| compound | space group | theory | computed band gap [eV] | lab value |
|---|---|---|---|---|
| Cu2NiAlSe4 | I-4 | DFT (r2SCAN) | 0.00 | - |
| Cs6MgSc4TiS12 | P2/m | hybrid DFT (HSE06) | 2.11 | - |
| γ-InSe | R3m | hybrid DFT (HSE06) | 1.15 | band gap = 1.26 eV (300 K, Photoluminescence) |
| BiCr2O5 | P21/c | hybrid DFT (HSE06) | 2.34 | - |
| KNa2P | Fm-3m | LAK | 2.11 | - |
| PbBiFeMoO6F | Cc | hybrid DFT (HSE06) | 1.96 | - |
| Cs7(CN)Cl6 | P1 | hybrid DFT (HSE06) | 6.51 | - |
| CaVO2 | R-3m | hybrid DFT (HSE06) | 3.28 | - |